Calculated properties

MACE-MPA-0 (machine-learned potential) predicts that TeZn (P6₄22, No. 181) (under biaxial strain of -2% in the (10-10) plane) has a volume of 26.0 Å³ per atom. Measurements on unstrained TeZn (F-43m) find a volume of 28.22 Å³/atom (diffraction).
GGA-PBEsol gives AlGa₃NP₃ (R3m, No. 160) a volume of 18.0 Å³ per atom.
r²SCAN predicts that InPd₇ (I4/mmm, No. 139) (-1.5% axial strain in the [001] direction) has a volume of 15.5 Å³ per atom.
LDA predicts that As₂Cu₃La (P-3m1, No. 164) has a volume of 16.3 Å³ per atom.